Simulation summary

Formula, Space group, Case, expt., Method, Remark, V/N [Å³/atom]
Pd3NiGe2Si2, "Pm, #6", +1.5% uniaxial deformation along [100], -, MACE-MPA-0 (machine-learned potential), -, 14.9
Co3Pd, "Imm2, #44", ε_biax = -3.6% in the (010) plane, -, MEAM (force field), -, 11.9
MgSnO3, "C2/m, #12", -, -, rigid-ion Morse (force field), -, 12.0
cubic perovskite BaTiO3, -, ε_biax = -1.2% in the (001) plane, unstrained BaTiO3 (Pm-3m): volume 12.86 Å³/atom (diffraction), r²SCAN, -, 12.6
Pb2SnTiO6, "P4/mmm, #123", at p = 6 GPa, -, GGA-PBEsol, -, 12.4
ordered Mg0.75Zn0.25S, "Pm-3m, #221", ε_biax = -1.5% in the (001) plane, -, GGA-PBEsol, -, 16.6
GeSc2SeTe3, "Imm2, #44", -, -, GGA-PBEsol, -, 26.6
ordered In0.4Ga0.6P0.4As0.6, "Imm2, #44", -4.5% uniaxial deformation along [001], -, GGA-PBEsol, -, 23.4
MnZnSn2O6, "R3, #146", -, -, PET-OMat-S (machine-learned potential), -, 12.3
InGa3N4, P-6m2, -, -, GGA-PBE, -, 12.7
LaFe4Sb12, Im-3, +1.5% biaxial strain in the (111) plane, -, GGA-PBEsol, -, 22.3
Cd2HgS3, "P3m1, #156", -, -, GGA-PBEsol, -, 24.9
InGaNSb, "Pmm2, #25", -, -, MACE-MPA-0 (machine-learned potential), doubtful: it relaxed to a cell whose proportions differ from the given one's by over 8%, 21.5
TiNbAlC, P-6m2, +0.8% biaxial strain in the (0001) plane, -, r²SCAN, -, 14.3
B5N4P, "R3m, #160", ε_biax = -3% in the (0001) plane, -, PET-MAD-S 1.6 (machine-learned potential), -, 6.5
BN, Fmm2, -, BN (F-43m): volume 5.91 Å³/atom (diffraction), DFT-LDA, -, 8.7
MoGe, P213, +2% biaxial strain in the (001) plane, -, MACE-MPA-0 (machine-learned potential), -, 15.9
NiAgAl2, "R3m, #160", ε_biax = +1.5% in the (0001) plane, -, GGA-PBE, -, 15.4
HfSiO4, "Ima2, #46", +0.5% uniaxial deformation along [100], unstrained HfSiO4 (I41/amd): volume 10.73 Å³/atom (diffraction), GGA-PBE, -, 25.5
ordered ZnS0.8Se0.2, "I-4m2, #119", -, -, PET-OMAD-S (machine-learned potential), -, 19.8
ordered ZnS0.5Se0.5, "P-4m2, #115", -, -, Stillinger-Weber (force field), -, 21.5
alpha-PbO, -, -, volume 19.64 Å³/atom (diffraction), rev-vdW-DF2, -, 20.5
B2 TaRu, Pm-3m, -, volume 16.19 Å³/atom (diffraction), DFT-LDA, -, 15.2
rutile-type ZrO2, -, -, ZrO2 (P21/c): volume 11.70 Å³/atom (diffraction), WC, -, 12.8
BiTi2SbO6, Cm, -, -, vdW-DF, -, 14.3
Ga5AlAs3Sb3, "R3, #146", -, -, GGA-PBE, -, 27.4
CaCdPF, "P4/nmm, #129", -, -, PET-MAD-S 1.6 (machine-learned potential), -, 18.5
Pt2NiCd, "C2/m, #12", ε_biax = +1% in the (010) plane, -, revTPSS, -, 14.9
ordered Sc0.5In0.5N, "R-3m, #166", -, -, PET-OMAD-S+D3(BJ) (machine-learned potential), -, 11.6
ordered Cd0.5Zn0.5Te, "Pmc21, #26", -, -, GGA-PBE, -, 32.8
Pb3SnO4, "Pm, #6", ε_biax = -2% in the (001) plane, -, rev-vdW-DF2, -, 18.6
Lu6ZnInC2, "P4/mmm, #123", -, -, GGA-PBEsol, -, 20.8